DFT results

## monoclinic CsAlS$_{2}$ (No. 15)
PBE0-1/3 results
calculated lowest direct bandgap: 5.807 eV

## layered perovskite distrontium ruthenate
CHGNet 0.3.0 (machine-learned potential) results
V/N: 14 Å³/atom
measured: volume 13.60 Å³/atom (diffraction)

## monoclinic Mg$_{2}$Cd$_{3}$ZnO$_{6}$ (No. 10), [010] axis strained uniaxially by -1.5%
PBEsol results
calculated lowest direct bandgap: 0.758 eV

## monoclinic Ti$_{3}$NbFe (No. 12), pressurized to 4 GPa
r²SCAN results
V/N: 15 Å³/atom

## rhombohedral La$_{2}$Mn$_{17}$ (No. 166)
PET-OMat-S (machine-learned potential) results
remark: without LO-TO splitting
highest-frequency Γ mode without LO–TO splitting: 312 1/cm

## CrSn3 (I4/mmm)
PET-OMat-S (machine-learned potential) results
B$_{0}$: 54 GPa

## tetragonal AgCu (No. 123), [110] axis strained uniaxially by -2.25%
r²SCAN results
density of electronic states g(E) within roughly 0.2 eV on either side of the Fermi level: 0.275 states/eV per atom
Fermi-surface average of v$_{F}$: 10.51 10⁵ m/s
energy difference ΔE with respect to the unstrained lattice: 1.985 meV/atom
axial stress under uniaxial loading (tensile positive): -1.766 GPa

## Al3Te2Se2 (C2/m), +1.5% biaxial strain in the (100) plane, other dimensions held
vdW-DF3-opt2 results
density of electronic states g(E) within roughly 0.2 eV on either side of the Fermi level: 0.234 states/eV per atom

## trigonal Cu$_{2}$HfP$_{2}$ (No. 164), -1.5% equibiaxial strain in (0001), other strain components zero
PBEsol results
remark: without LO-TO splitting
highest-frequency Γ mode without LO–TO splitting: 371 1/cm

## rhombohedral Co$_{2}$NiSi$_{2}$ (No. 160)
PET-OMat-S (machine-learned potential) results
formation energy: -0.4 eV/atom

## orthorhombic IrAsS (No. 31)
r²SCAN results
D$_{calc}$: 9.764 g cm⁻³
average nearest-neighbor distance: 2.360 Å
cell length a: 3.712 Å
unit-cell edge length b: 4.713 Å
c-axis lattice parameter: 5.818 Å
⟨d$_{NN}$⟩ (Ir site, 6-fold coordination): 2.425 Å
measured: IrAsS (pyrite type, Pa-3): density 10.23 g/cm³ (298 K, X-ray density)

## cubic CTe$_{2}$ (carbon ditelluride) (No. 205)
MS2 results
harmonic mean of the directional hole effective masses: 0.673 m₀

## trigonal ScAl$_{6}$GaAs$_{8}$ (No. 156)
PET-MAD-S 1.6 (machine-learned potential) results
formation energy: -0.6 eV/atom

## tetragonal CrCo$_{7}$ (No. 123), biaxial ε$_{∥}$ = +3%, (001) plane
r²SCAN results
magnetic moment per atom: 1.9 μB/atom

## rhombohedral Ba$_{2}$La$_{2}$ZnW$_{2}$O$_{12}$ (No. 148)
PBEsol results
formation energy: -2.8 eV/atom

## tetragonal YPt$_{2}$Ge$_{2}$ (No. 129)
optB86b-vdW results
remark: doubtful: it includes the strain energy of another functional's geometry
formation energy: -0.9 eV/atom

## tetragonal ErMoO$_{4}$ (No. 141)
MACE-MPA-0 (machine-learned potential) results
B$_{0}$: 123 GPa

## orthorhombic SrSnO$_{3}$ (strontium stannate) (No. 74), pressurized to 5 GPa
r²SCAN results
calculated bandgap: 2.9 eV
measured: SrSnO3 (Pnma) at ambient pressure: band gap 4.1 eV

## triclinic PdTe$_{2}$Br$_{6}$ (No. 2), pressurized to 8 GPa
r2SCANh results
calculated lowest direct bandgap: 1.804 eV

## monoclinic InAlS$_{2}$ (No. 8)
HSE06 results
calculated lowest direct bandgap: 1.519 eV

## orthorhombic MgCd$_{3}$SeTe$_{3}$ (No. 38)
HSE06 results
cell length a: 4.552 Å
unit-cell edge length b: 9.093 Å
c-axis lattice parameter: 12.84 Å
D$_{calc}$: 5.144 g cm⁻³
average nearest-neighbor distance: 2.730 Å

## monoclinic Li$_{2}$SnGeSe$_{4}$ (No. 8)
PBEsol results
effective mass of electrons: 0.31 m₀

## beta-tetrathiafulvalene (C$_{6}$H$_{4}$S$_{4}$), pressurized to 1 GPa
PET-OMat-S+D3(BJ) (machine-learned potential) results
V/N: 13 Å³/atom
measured: C6H4S4 (P-1) at ambient pressure: volume 14.46 Å³/atom (100 K, diffraction)

## Ba2UCuS6 (Fm-3m)
r²SCAN results
density of electronic states g(E) within roughly 0.2 eV on either side of the Fermi level: 0.808 states/eV per atom